Simulation summary

Q: What does PET-OMAD-S (machine-learned potential) give for cesium hydride (CsH) (space group P63/mmc)?
A: The volume is 29.3 Å³/atom.
When CsH (Fm-3m) is measured, the volume is 32.40 Å³/atom (diffraction).

Q: What does HSE06 give for MgCd2Zn3S6 (space group Pmm2)?
A: The theoretical smallest direct gap is 2.862 eV.

Task: estimate the LDA (VWN) result for Ti2WNi (space group Fm-3m) (+1.5% uniaxial strain along [001]).
Answer: density of states within about 0.2 eV of the Fermi level 0.524 states/eV per atom and mean Fermi velocity 3.017 10⁵ m/s

Q: What does r²SCAN+D3(BJ) give for ZrTa3Si4Te4 (space group I4mm) (remark: without LO-TO splitting)?
A: The highest zone-center phonon is 433 cm-1.

Q: What does PET-OMat-S (machine-learned potential) give for LuAl2Si2 (space group P-3m1) (under biaxial strain of +0.8% in the (0001) plane)?
A: The lowest optical phonon at the zone centre (negative if imaginary) is 142.6 cm⁻¹.

Task: estimate the r²SCAN-L result for Pb2SSe (space group I41/amd) (at a pressure of 1 GPa).
Answer: theoretical smallest direct gap 0.623 eV
Experiment gives PbS0.5Se0.5 (alloy, Fm-3m) at ambient pressure a band gap of 0.33 eV (300 K).

Q: What does vdW-DF-cx give for SrMgZnGa2 (space group I-4m2) (under biaxial strain of +1.5% in the (110) plane)?
A: The lowest optical phonon at the zone centre (negative if imaginary) is 85.20 cm⁻¹.

Q: What does r²SCAN give for Ba4SiGeS4Se4 (space group Pm) (remark: without LO-TO splitting)?
A: The highest zone-center phonon is 519 cm-1.